With r2SCAN+D3(BJ), we obtain for a neutral Te vacancy (site 3 of 3) in BiSb3Se3Te3 in Cm (30-atom cell) a mean outward shift of the defect site's first shell of neighbours of -0.119 Å and a largest shift of a host atom of 0.370 Å.

Calculations on HfZrTi2Ge2Si6 in C2 with LAK yield a density of states within about 0.4 eV of the Fermi level of 0.313 states/eV per atom.

With GGA-PBE, we obtain for MgS2SeZn2 in I-4m2, No. 119 an elastic constant C13 of 50.36 GPa, an elastic constant C33 of 82.16 GPa and an elastic constant C44 of 34.65 GPa.

Calculations on Mo4S2Se3Te3 in Pm, No. 6 with LDA (remark: doubtful: it includes the strain energy of another functional's geometry) yield an energy of formation of -0.50 eV per atom.

Calculations on the (0001) surface of hcp Hf in P63/mmc, No. 194 (12.6 Å thick film) with GGA-PBE yield a density of states within about 0.2 eV of the Fermi level of 1.142 states/eV per atom.

Calculations on a neutral S antisite on the W site (S_W) in MoS2Se2W in P-6m2, No. 187 (24-atom supercell, referenced to the pure elements) with GGA-PBE (remark: doubtful: it includes the strain energy of another functional's geometry) yield a defect formation energy of 5.39 eV.

Calculations on the (001) surface of FeSi-type GeRu (4.9 Å thick film) with HSE yield a calculated band gap of 0.00 eV. When bulk GeRu (B20 cubic, P213) is measured, the band gap is 0.15 eV (ceramic, electrical resistivity).

With PBE+D3(BJ), we obtain for a sheet of Bi2Te2S in R-3m (3 layers) a mean distance to the nearest neighbour of 3.006 Å, a height between the outermost atoms of 26.62 Å and a mean spacing of the layers of 9.795 Å.